{"formula": "Ag₅Pb₂O₆", "sg": "P3̄1m", "case": "-0.5% (112̄0) biaxial strain", "xc": "PBE", "cell length a [Å]": 6.043, "c-axis lattice parameter [Å]": 6.470, "mass per unit volume [g cm⁻³]": 8.472, "mean nearest-neighbour distance [Å]": 2.179, "shortest Pb–neighbor distance in the first coordination shell [Å]": 2.277, "distance from Pb to its farthest first-shell neighbor [Å]": 2.282, "expt.": "unstrained Ag5Pb2O6 (P-31m): a = 5.941, c = 6.435 Å (diffraction)"}
{"formula": "Hf₃S₂Se₂Te₂", "case": "isolated sheet", "xc": "PBEsol", "cell length a [Å]": 3.701, "unit-cell parameter b [Å]": 19.31, "mean nearest-neighbour distance [Å]": 2.611, "distance between the outermost atomic planes [Å]": 3.861, "shortest Te–neighbor distance in the first coordination shell [Å]": 2.865, "distance from Te to its farthest first-shell neighbor [Å]": 2.886}
{"formula": "MnFeNi", "sg": "I4mm", "case": "+2.25% uniaxial strain along [001]", "xc": "PBE", "remark": "not the ground state", "cell length a [Å]": 2.429, "c-axis lattice parameter [Å]": 11.39, "mass per unit volume [g cm⁻³]": 8.379, "mean nearest-neighbour distance [Å]": 2.429, "shortest Ni–neighbor distance in the first coordination shell [Å]": 2.429, "distance from Ni to its farthest first-shell neighbor [Å]": 2.559}
{"formula": "Na₅MnO₄", "sg": "Pmn2₁", "case": "AFM stacking of FM (001) layers", "xc": "PBE", "cell length a [Å]": 7.835, "unit-cell parameter b [Å]": 6.052, "c-axis lattice parameter [Å]": 5.860, "mass per unit volume [g cm⁻³]": 2.796, "mean nearest-neighbour distance [Å]": 2.110}
{"formula": "rutile-type CaBr₂", "xc": "PBEsol", "cell length a [Å]": 6.740, "c-axis lattice parameter [Å]": 4.329, "mass per unit volume [g cm⁻³]": 3.375, "mean nearest-neighbour distance [Å]": 2.869, "shortest Ca–neighbor distance in the first coordination shell [Å]": 2.869, "distance from Ca to its farthest first-shell neighbor [Å]": 2.882, "expt.": "CaBr2 (Pnnm): density 3.35 g/cm³ (298 K)"}
{"formula": "Zn₆GaAl₃O₁₂", "sg": "Cm", "case": "+2% uniaxial strain parallel to [001]", "xc": "PBE", "cell length a [Å]": 27.95, "unit-cell parameter b [Å]": 3.128, "c-axis lattice parameter [Å]": 5.590, "mass per unit volume [g cm⁻³]": 5.003, "mean nearest-neighbour distance [Å]": 1.950, "shortest Al–neighbor distance in the first coordination shell [Å]": 1.793}
{"formula": "PbAl₂ZrO₆", "sg": "R32", "case": "external pressure of 4.5 GPa", "xc": "PBEsol", "cell length a [Å]": 5.259, "c-axis lattice parameter [Å]": 12.74, "mass per unit volume [g cm⁻³]": 7.316, "mean nearest-neighbour distance [Å]": 1.957, "mean distance d_avg of the 3 nearest atoms from the Pb site [Å]": 2.383}
{"formula": "Ge₃Si₇", "sg": "R3m", "case": "external pressure of 3 GPa", "xc": "PBE", "cell length a [Å]": 3.885, "c-axis lattice parameter [Å]": 47.55, "mass per unit volume [g cm⁻³]": 3.322, "mean nearest-neighbour distance [Å]": 2.364, "shortest Si–neighbor distance in the first coordination shell [Å]": 2.342, "distance from Si to its farthest first-shell neighbor [Å]": 2.399}
{"formula": "TiMo₂SnS₈", "sg": "C2/m", "case": "+0.75% uniaxial strain parallel to [100]", "xc": "PBEsol", "cell length a [Å]": 11.53, "unit-cell parameter b [Å]": 6.454, "c-axis lattice parameter [Å]": 7.376, "mass per unit volume [g cm⁻³]": 4.335, "mean nearest-neighbour distance [Å]": 2.416, "shortest Mo–neighbor distance in the first coordination shell [Å]": 2.392}
{"formula": "InGa₅As₆", "sg": "Pmm2", "xc": "PBEsol", "cell length a [Å]": 4.050, "unit-cell parameter b [Å]": 12.18, "c-axis lattice parameter [Å]": 5.723, "mass per unit volume [g cm⁻³]": 5.368, "mean nearest-neighbour distance [Å]": 2.464, "shortest As–neighbor distance in the first coordination shell [Å]": 2.443}
{"formula": "Ca2WMoO8", "sg": "C2", "case": "-3.6% uniaxial strain along [010]", "xc": "PBE", "cell length a [Å]": 11.49, "unit-cell parameter b [Å]": 6.326, "c-axis lattice parameter [Å]": 5.029, "mass per unit volume [g cm⁻³]": 4.811, "mean nearest-neighbour distance [Å]": 1.913, "shortest W–neighbor distance in the first coordination shell [Å]": 1.810}
{"formula": "GaAlO₃", "sg": "Cm", "case": "+1% uniaxial strain parallel to [001]", "xc": "PBEsol", "cell length a [Å]": 12.00, "unit-cell parameter b [Å]": 2.983, "c-axis lattice parameter [Å]": 5.780, "mass per unit volume [g cm⁻³]": 4.790, "mean nearest-neighbour distance [Å]": 1.830, "shortest Ga–neighbor distance in the first coordination shell [Å]": 1.823}
{"formula": "rock-salt TiC", "xc": "PBEsol", "cell length a [Å]": 4.298, "mass per unit volume [g cm⁻³]": 5.010, "mean nearest-neighbour distance [Å]": 2.149, "shortest Ti–neighbor distance in the first coordination shell [Å]": 2.149, "distance from Ti to its farthest first-shell neighbor [Å]": 2.149, "expt.": "a = 4.32 Å, density 4.94 g/cm³ (fcc)"}
{"formula": "MgCdSTe", "sg": "R3m", "xc": "PBE", "cell length a [Å]": 4.349, "c-axis lattice parameter [Å]": 21.57, "mass per unit volume [g cm⁻³]": 4.180, "mean nearest-neighbour distance [Å]": 2.627, "shortest Te–neighbor distance in the first coordination shell [Å]": 2.786, "distance from Te to its farthest first-shell neighbor [Å]": 2.824}
{"formula": "SnSiO₄", "sg": "Pmn2₁", "case": "+1.2% (001) biaxial strain", "xc": "PBE", "cell length a [Å]": 3.023, "unit-cell parameter b [Å]": 9.298, "c-axis lattice parameter [Å]": 4.420, "mass per unit volume [g cm⁻³]": 5.635, "mean nearest-neighbour distance [Å]": 1.878, "shortest Si–neighbor distance in the first coordination shell [Å]": 1.778}
{"formula": "CoNiO₂", "sg": "R3̄m", "case": "-0.75% uniaxial strain parallel to [0001]", "xc": "PBEsol", "cell length a [Å]": 2.855, "c-axis lattice parameter [Å]": 14.94, "mass per unit volume [g cm⁻³]": 7.068, "mean nearest-neighbour distance [Å]": 2.058, "shortest Ni–neighbor distance in the first coordination shell [Å]": 2.050, "distance from Ni to its farthest first-shell neighbor [Å]": 2.050}
{"formula": "TiMo", "sg": "Cmmm", "xc": "PBEsol", "cell length a [Å]": 3.133, "unit-cell parameter b [Å]": 4.625, "c-axis lattice parameter [Å]": 4.246, "mass per unit volume [g cm⁻³]": 7.763, "mean nearest-neighbour distance [Å]": 2.639, "shortest Ti–neighbor distance in the first coordination shell [Å]": 2.639}
{"formula": "Li₂Cd₂NP", "sg": "R3m", "xc": "PBEsol", "cell length a [Å]": 4.060, "c-axis lattice parameter [Å]": 19.41, "mass per unit volume [g cm⁻³]": 5.100, "mean nearest-neighbour distance [Å]": 2.328, "shortest Cd–neighbor distance in the first coordination shell [Å]": 2.300, "distance from Cd to its farthest first-shell neighbor [Å]": 2.793}
{"formula": "Rb₄Ni₇In₂", "sg": "R3̄m", "xc": "PBE", "cell length a [Å]": 6.259, "c-axis lattice parameter [Å]": 28.36}
{"formula": "Eu₆Ni₁₆Si₇", "sg": "Fm3̄m", "xc": "PBE+U", "cell length a [Å]": 11.93}
{"formula": "ZnHfH₆", "sg": "R3̄m", "case": "external pressure of 20 GPa", "xc": "PBEsol", "cell length a [Å]": 3.179, "c-axis lattice parameter [Å]": 15.62, "mass per unit volume [g cm⁻³]": 9.105, "mean nearest-neighbour distance [Å]": 1.809, "mean distance d_avg of the 14 nearest atoms from the Hf site [Å]": 2.035}
{"formula": "hexagonal Ge₂Sb₂Te₅", "xc": "rev-vdW-DF2", "cell length a [Å]": 4.276, "c-axis lattice parameter [Å]": 17.12, "mass per unit volume [g cm⁻³]": 6.291, "mean nearest-neighbour distance [Å]": 3.003, "expt.": "a = 4.225, c = 17.239 Å (hexagonal), density 6.35 g/cm³ (trigonal, single crystal, X-ray density)"}
{"formula": "Mo₃WSe₈", "sg": "Imm2", "case": "+3.6% (010) biaxial strain", "xc": "PBE+D3(BJ)", "cell length a [Å]": 3.397, "unit-cell parameter b [Å]": 25.12, "c-axis lattice parameter [Å]": 5.885, "mass per unit volume [g cm⁻³]": 7.296, "mean nearest-neighbour distance [Å]": 2.554, "shortest Se–neighbor distance in the first coordination shell [Å]": 2.551}
{"formula": "ZrTiO₄", "sg": "Cm", "case": "+3% (001) biaxial strain", "xc": "PBEsol", "cell length a [Å]": 13.04, "unit-cell parameter b [Å]": 4.011, "c-axis lattice parameter [Å]": 9.005, "mass per unit volume [g cm⁻³]": 4.121, "mean nearest-neighbour distance [Å]": 1.910, "shortest O–neighbor distance in the first coordination shell [Å]": 1.761, "expt.": "unstrained ZrTiO4 (orthorhombic, Pbcn): density 5.15 g/cm³ (theoretical density from unit cell)"}
{"formula": "TaWCN", "sg": "Pmm2", "case": "+1.5% uniaxial strain along [001]", "xc": "PBE", "cell length a [Å]": 2.865, "unit-cell parameter b [Å]": 2.941, "c-axis lattice parameter [Å]": 5.175, "mass per unit volume [g cm⁻³]": 14.88, "mean nearest-neighbour distance [Å]": 2.210, "shortest Ta–neighbor distance in the first coordination shell [Å]": 2.247}
{"formula": "coccinite (HgI₂)", "case": "+2.4% (001) biaxial strain", "xc": "PBE+D3(BJ)", "cell length a [Å]": 4.517, "c-axis lattice parameter [Å]": 11.91, "mass per unit volume [g cm⁻³]": 6.210, "mean nearest-neighbour distance [Å]": 2.843, "shortest I–neighbor distance in the first coordination shell [Å]": 2.843, "distance from I to its farthest first-shell neighbor [Å]": 2.843, "expt.": "unstrained HgI2 (C13 type, P42/nmc): a = 4.37, c = 12.38 Å; unstrained HgI2 (P42/nmc): density 6.4 g/cm³ (300 K)"}
{"formula": "Ti4CrAlN2", "sg": "P-6m2", "case": "+0.5% uniaxial strain along [0001]", "xc": "PBEsol", "cell length a [Å]": 2.932, "c-axis lattice parameter [Å]": 13.49, "mass per unit volume [g cm⁻³]": 4.937, "mean nearest-neighbour distance [Å]": 2.237, "shortest Cr–neighbor distance in the first coordination shell [Å]": 2.721, "distance from Cr to its farthest first-shell neighbor [Å]": 2.932}
{"formula": "SnSi4", "sg": "R3m", "case": "-0.75% biaxial strain in the (0001) plane", "xc": "PBEsol", "cell length a [Å]": 3.963, "c-axis lattice parameter [Å]": 49.34, "mass per unit volume [g cm⁻³]": 3.431, "mean nearest-neighbour distance [Å]": 2.388, "shortest Sn–neighbor distance in the first coordination shell [Å]": 2.508, "distance from Sn to its farthest first-shell neighbor [Å]": 2.589}
{"formula": "Li₂CdFeO₃", "sg": "P4₂/mnm", "xc": "PBE+U", "cell length a [Å]": 9.602, "c-axis lattice parameter [Å]": 3.797}
{"formula": "Li₂OsFeN₆", "sg": "R3̄", "case": "external pressure of 4 GPa", "xc": "PBE", "cell length a [Å]": 5.143, "c-axis lattice parameter [Å]": 12.23, "mass per unit volume [g cm⁻³]": 6.114, "mean nearest-neighbour distance [Å]": 1.895, "shortest Os–neighbor distance in the first coordination shell [Å]": 1.933, "distance from Os to its farthest first-shell neighbor [Å]": 1.933}
{"formula": "AuAg₃", "sg": "Cmmm", "case": "-1.5% uniaxial strain parallel to [001]", "xc": "PBE", "cell length a [Å]": 5.870, "unit-cell parameter b [Å]": 8.437, "c-axis lattice parameter [Å]": 2.864, "mass per unit volume [g cm⁻³]": 12.19, "mean nearest-neighbour distance [Å]": 2.864, "shortest Ag–neighbor distance in the first coordination shell [Å]": 2.864}
{"formula": "MnP-type FeP", "case": "-1% (001) biaxial strain", "xc": "PBEsol", "remark": "not the ground state", "cell length a [Å]": 5.045, "unit-cell parameter b [Å]": 2.977, "c-axis lattice parameter [Å]": 5.740, "mass per unit volume [g cm⁻³]": 6.689, "mean nearest-neighbour distance [Å]": 2.196, "shortest Fe–neighbor distance in the first coordination shell [Å]": 2.196, "expt.": "FeP (oP8, Pnma): a = 5.79 Å (on the paper's own axes); unstrained FeP (MnP type, Pnma): density 6.07 g/cm³ (298 K)"}